First-principles data

Compound, Space group, Theory, Volume per atom [Å³/atom], measured
Zr2InSiN5, "P63/mmc, no. 194", DFT-r2SCAN, 11.6, -
MgCoS2, R3m, DFT-r2SCAN, 20.5, -
Zn2GeN2, P21, DFT-r2SCAN, 12.2, -
Ca2TiReO6, P-1, DFT-r2SCAN, 11.1, -
Ge3SiTe5, P21/c, r²SCAN+rVV10, 29.9, -
Ti3VN4, Pm-3m, r²SCAN-L, 9.4, -
Cu3WAs4, "Cm, no. 8", r²SCAN+rVV10, 16.6, -
Mn3Li8GeO9, "P31m, no. 157", r²SCAN+U, 10.7, -
Ba2SrTi2S6, I4/mmm, DFT-HSE06, 25.6, -
WN2, P63/mmc, DFT-r2SCAN, 9.5, WN2 (R-3m): volume = 13.18 Å³/atom (diffraction)
fct PtCo, -, DFT-r2SCAN, 13.3, volume = 13.34 Å³/atom (diffraction)
Si3As2S3, "Cmc21, no. 36", r²SCAN+rVV10, 21.6, -